Computed values

Experimentally, AgO (C2/c) has a volume of 13.33 Å³/atom (diffraction). r2SCAN gives AgO (space group #131) a volume per atom of 14.5 Å^3/atom.
LDA predicts that Mg3ZnO4 (space group #221) (pressurized to 20 GPa) has a minimum optical phonon frequency ω_min at the Γ point (imaginary modes negative) of 200.7 cm^-1 and an average high-frequency dielectric constant of 3.563.
PBE gives MgZn (space group #194) (-1.2% strain applied along the [0001] axis) an average DOS within approximately ±0.4 eV of the Fermi level of 0.327 states/eV per atom and an axial stress under uniaxial loading (tensile positive) of -0.689 GPa.
PBE+U predicts that Cs2KNi2F9 (space group #194) has a net spin moment of 0.43 μB/atom.
PBE gives a two-dimensional crystal of InSb a work function φ of 4.65 eV.
PBE+U predicts that LiNi2PbF9 (space group #15) has a volume per atom of 12.5 Å^3/atom.
mBJ predicts that In2GaAs3 (space group #44) ((001) biaxial strain, ε = +1%) has a theoretical bandgap energy of 0.45 eV.
WC predicts that ScAlO3 (space group R-3) (remark: doubtful) has a reciprocal of the direction-averaged inverse hole effective mass of 2.086 m_0.